Computed values

[r²SCAN+D3(BJ)] triclinic AgInP2SeS5 (space group P1, no. 1): reciprocal of the direction-averaged inverse hole effective mass = 0.968 m_0
[LDA] CuSnSb (space group I4mm) (remark: doubtful: it includes the strain energy of another functional's geometry): enthalpy of formation = 0.20 eV atom⁻¹
[r2SCAN] monoclinic Pb3SnTe4 (space group C2/m, no. 12), +1% biaxial strain parallel to (001) (remark: doubtful): reciprocal of the direction-averaged inverse hole effective mass = 0.103 m_0
[r2SCAN] monoclinic Hg2Cd2S2TeSe (space group Cm, no. 8), Cm atomic arrangement: energy relative to the R3m ordering = -14.44 meV/atom
[HSE06] monoclinic Pb3SnS4 (space group C2/c, no. 15), -1.5% strain applied along the [001] axis: computed bandgap = 0.36 eV
[MACE-MPA-0 (machine-learned potential)] tetragonal LaCrCl2F4 (space group I4/mmm, no. 139), +1% biaxial strain parallel to (001): mean atomic volume = 24.3 Å3/atom
[r2SCAN] hexagonal UPtSb (space group P63/mmc, no. 194) (remark: doubtful): G_H = 21.54 GPa, E_Hill = 61.08 GPa, stiffness matrix element C11 = 161.6 GPa, stiffness matrix element C12 = 152.9 GPa, stiffness matrix element C13 = 80.93 GPa, stiffness matrix element C33 = 173.7 GPa
[rev-vdW-DF2] Ge3SSe3Te2 (space group P3m1): electronic density of states near the Fermi level (within about 0.2 eV) = 0.517 states/eV per atom
[HSE06+D3] triclinic C2H8ClN5O (space group P-1, no. 2), at 6 gigapascals: mean atomic volume = 7.8 Å3/atom [observed: C2H8ClN5O (P-1) at ambient pressure: volume 9.67 Å³/atom (120 K, diffraction)]
[N12] hexagonal RbPbBi (space group P63mc, no. 186), lattice parameters set to RbSnBi values: G_H = 9.87 GPa, E_Hill = 25.36 GPa, stiffness matrix element C11 = 35.20 GPa, stiffness matrix element C12 = 16.65 GPa, stiffness matrix element C13 = 12.35 GPa, stiffness matrix element C33 = 26.13 GPa
[mBEEF] C2H8NO2P (space group P21/c): computed bandgap = 5.90 eV
[PBEsol] trigonal Rb2KNb3O9 (space group P3m1, no. 156), at 3 gigapascals: computed direct band gap = 2.354 eV